Crystal & Space group & System & Functional & Remark & Atomic volume [Å³/atom] & lab value \\
\hline
YScAl2O6 & P-3m1 & (10-10)-plane biaxial strain: -2.4% & CHGNet 0.3.0 (machine-learned potential) & - & 11 & - \\
In3PAsSb & Cm & - & DFT-PBE & - & 31 & - \\
monoclinic ZrMo2O8 & C2/c & (010)-plane biaxial strain: +3% & DFT-PBE & - & 14 & unstrained ZrMo2O8 (C2/c): volume = 13.00 Å³/atom (diffraction) \\
GeSi5C2 & R3m & (0001)-plane biaxial strain: +2% & PET-OMat-S (machine-learned potential) & - & 16 & - \\
Sn2Si3CGe4 & R3m & under an applied pressure of 6 GPa & GFN1-xTB (tight binding) & - & 20 & - \\
NiO & R-3m & - & LDA+U & - & 8 & NiO (Fm-3m): volume = 9.12 Å³/atom (diffraction) \\
Sn2CO6 & C222 & - & SevenNet-l3i5 (machine-learned potential) & - & 17 & - \\
MgSnSe2 & P4/mmm & - & revPBE & - & 25 & - \\
Sr2STe & R-3m & - & DFT-PBEsol & - & 31 & - \\
CdHgSSe & P3m1 & under uniaxial strain of +0.8% in the [0001] direction & PBEsol+D3 & - & 26 & - \\
Ge2Sn & P-3m1 & - & DFT (LDA) & - & 26 & - \\
Mn2FeO3 & P2/m & (001)-plane biaxial strain: -1.5% & MACE-MPA-0 (machine-learned potential) & - & 11 & - \\
CaSrTi2O6 & P4mm & - & rigid-ion Morse (force field) & doubtful & 12 & - \\
Sc2GaAlN4 & Imm2 & under uniaxial strain of +1% in the [010] direction & DFT-PBEsol & - & 10 & - \\
InGa2AlSb4 & R3m & (11-20)-plane biaxial strain: -1% & PBE+D3 & - & 31 & - \\
Hg3P2 & Pn-3m & - & PBE+D3 & - & 25 & - \\
WMoO6 & P4mm & under uniaxial strain of +0.8% in the [100] direction & MACE-MPA-0 (machine-learned potential) & - & 15 & - \\
Ag10Cu2Sn3Sb & Pm & under uniaxial strain of -0.8% in the [010] direction & DFT-PBEsol & - & 18 & - \\
Ga4As3Sb & Amm2 & - & GFN1-xTB (tight binding) & - & 25 & - \\
HgRuP2 & R3m & under an applied pressure of 1.5 GPa & DFT-PBE & - & 21 & - \\
K2FeGaAs2 & Cmce & - & DFT-PBE & - & 30 & - \\
CoCuAl2 & P-6m2 & - & PET-OMat-S (machine-learned potential) & - & 13 & - \\
HfNbAlC & P-3m1 & -1.5% uniaxial strain along [0001] & DFT (r2SCAN) & - & 15 & - \\
2H-MoTe2 & - & (0001)-plane biaxial strain: +3% & rev-vdW-DF2 & - & 26 & unstrained MoTe2 (P63/mmc): volume = 24.96 Å³/atom (diffraction) \\
Nb2Mo2S3Se5 & P3m1 & - & PBE+D3(BJ) & - & 19 & - \\
AlB3P4 & P-43m & - & DFT-PBEsol & - & 14 & - \\
Cs2Ag4Cl4IBr & Pm & under uniaxial strain of -0.8% in the [001] direction & CHGNet 0.3.0 (machine-learned potential) & - & 34 & - \\
In2TeS & Ima2 & -1% uniaxial strain along [100] & MACE-MPA-0 (machine-learned potential) & doubtful: it relaxed to a cell whose proportions differ from the given one's by over 8% & 32 & - \\
CsMnW2O8 & P-1 & - & PBE+U & - & 20 & - \\
Ba2TiSnO6 & P4/mmm & -2.4% uniaxial strain along [001] & DFT-PBE & - & 14 & - \\
NiAg & R-3m & +0.5% uniaxial strain along [0001] & EAM (force field) & - & 15 & - \\
InPS4 & I-4 & (100)-plane biaxial strain: +0.75% & MACE-MPA-0 (machine-learned potential) & - & 26 & unstrained InPS4 (I-4): volume = 23.87 Å³/atom (diffraction) \\